Compound	Symmetry	Case	Theory	Remark	Result	experimental value
In2S3	C2/m	-	DFT-PBEsol	-	computed band gap 0.9 eV	In2S3 (I41/amd): band gap = 2.12 eV (powder, optical characterisation)
Hf1 Mo1 P4 Ta2	P3m1, No. 156	-	r2SCAN+SOC	-	volume 16 Å³ per atom	-
BaB2GeO6	R-3	+0.75% uniaxial strain along [0001]	DD-RSH-CAM	-	computed band gap 8.5 eV	-
P1 Si1 W2	P4mm, No. 99	-	HSE12s	-	computed band gap 0.0 eV	-
Ag2 S3 Sc2 Se1	C2, No. 5	-	DFT-PBEsol	without LO-TO splitting	highest zone-center phonon frequency 352 cm⁻¹	-
S4 Se2 Sn2 Te1	C2, No. 5	-	r2SCAN+D3(BJ)	-	mean electron effective mass 0.52 electron masses	-
Nb2 Ta2 Ti1	C2/m, No. 12	-	DFT-PBEsol	-	elastic Debye temperature 263.2 K	-
In2Al2P3Sb	R3m	-	DFT-HSE06	-	bulk modulus 69 GPa	-
Ge1 Si1	P-3m1, No. 164	+1.5% biaxial strain parallel to (0001), zero out-of-plane strain	DFT-r2SCAN	-	computed smallest direct gap 0.214 eV	-
LiNbO3-type ZnGeO3	R3c	-	DFT-PBEsol	-	mean electronic relative permittivity 4.848; long-wavelength refractive index (mean over directions) 2.202; birefringence (extraordinary less ordinary index) -0.022	-
YZrSn4	F-43m	-	DFT-PBEsol	-	formation energy 0.0 eV per atom	-
ZnCN2 (zinc cyanamide)	I-42d, No. 122	2 GPa	r2SCANh	-	volume 13 Å³ per atom	ZnCN2 (I-42d) at ambient pressure: volume = 13.16 Å³/atom (293 K, diffraction)
Au2 Rh1 Sc1	P4/mmm, No. 123	-1.5% uniaxial strain parallel to [110]	DFT-PBEsol	without LO-TO splitting	highest zone-center phonon frequency 230 cm⁻¹	-
Ti4CN2O	P2/m	-	TM	doubtful: it includes the strain energy of another functional's geometry	formation energy -1.9 eV per atom	-
C1 Cs4 N4 Si1	C2/m, No. 12	-	DFT-r2SCAN	-	static dielectric constant 10	-
Bi1 O4 Y1	C2/c, No. 15	-	DFT-HSE06	-	computed smallest direct gap 2.329 eV	-
Bi4 Ca1 O8 Sr1	Cm, No. 8	+2.4% biaxial strain parallel to (100), zero out-of-plane strain	rVV10	without LO-TO splitting	highest zone-center phonon frequency 630 cm⁻¹	-
Ba1 Br1 Pt1 Sr1	P2_1/m, No. 11	-	DFT-HSE06	-	lowest optical phonon at the zone centre (negative if imaginary) 43.56 cm⁻¹	-
Al4 Ni3 Ru1	P4/mmm, No. 123	-	DFT-r2SCAN	without LO-TO splitting	highest zone-center phonon frequency 401 cm⁻¹	-
Sr3CaAu4As4	C2/m	-	DFT-r2SCAN	-	volume 24 Å³ per atom	-
Al1 Be1 Ga1 Te4	I-4, No. 82	+1.6% (001) biaxial strain	PBEsol+D3(BJ)-ATM+SOC	-	lowest optical phonon at the zone centre (negative if imaginary) 66.31 cm⁻¹	-
As1 Pd5 Zn1	P4/mmm, No. 123	-	vdW-DF3-opt1	without LO-TO splitting	highest zone-center phonon frequency 246 cm⁻¹	-
As1 Bi3 Ga3 In1	Amm2, No. 38	-	MACE-MPA-0 (machine-learned potential)	-	shear modulus (Hill average) 16.49 GPa; Young's modulus (Hill average) 43.77 GPa; Poisson's ratio (Hill average) 0.327; longitudinal speed of sound in a polycrystal 3.103 km/s; transverse speed of sound in a polycrystal 1.573 km/s; elastic Debye temperature 165.4 K	-
Al3 N1 P2	P3m1, No. 156	5 GPa	DFT-HSE06	-	computed band gap 1.0 eV	-
Ni3AgN	Pm-3m	-3% biaxial strain in the (001) plane	DFT-HSE06	-	volume 11 Å³ per atom	-
C54 titanium digermanide	Fddd, No. 70	-0.5% (001) biaxial strain	DFT-HSE06	-	lowest optical phonon at the zone centre (negative if imaginary) 98.30 cm⁻¹	-
S1 Se3 Sn6 Te2	Pmm2, No. 25	using the Pb6SSe3Te2 cell parameters	DFT-r2SCAN	-	mean distance to the nearest neighbour 2.897 Å; mean distance from the Sn site to its 6 nearest neighbours 3.152 Å	-
C1 Ge5 Sn2	Cmm2, No. 35	-0.8% (100) biaxial strain	SOGGA	-	density of states within about 0.2 eV of the Fermi level 0.143 states/eV per atom; energy relative to the unstrained cell 1.149 meV/atom; mean in-plane stress, positive in tension -1.041 GPa	-
rhombohedral barium bismuthate	-	-	DFT-PBEsol	-	volume 16 Å³ per atom	volume = 16.52 Å³/atom (diffraction)
Be1 S4 Zn3	P-43m, No. 215	-	r2SCAN+D3(BJ)-ATM	-	lowest optical phonon at the zone centre (negative if imaginary) 96.68 cm⁻¹; mean electronic relative permittivity 5.330; long-wavelength refractive index (mean over directions) 2.309; birefringence (extraordinary less ordinary index) 0.000	-
1T-SnSe2	P-3m1	at 4 GPa	r2SCAN+D3(BJ)	-	lowest optical phonon at the zone centre (negative if imaginary) 140.6 cm⁻¹; mean lattice thermal conductivity at 300 K 7.932 W/(m K); lattice thermal conductivity across the c axis at 300 K 10.24 W/(m K); mean lattice thermal conductivity at 300 K with a single isotope of each element 8.131 W/(m K)	SnSe2 (P-3m1) at ambient pressure: thermal conductivity = 6.9 W/(m K) (single crystal, in the basal plane, 300 K, laser flash)
Al3 Au1 Si2 Y3	P-62m, No. 189	-	PET-OMat-S (machine-learned potential)	-	shear modulus (Hill average) 46.42 GPa; Young's modulus (Hill average) 119.0 GPa; elastic constant C11 134.6 GPa; elastic constant C12 72.58 GPa; elastic constant C13 60.49 GPa; elastic constant C33 164.8 GPa	-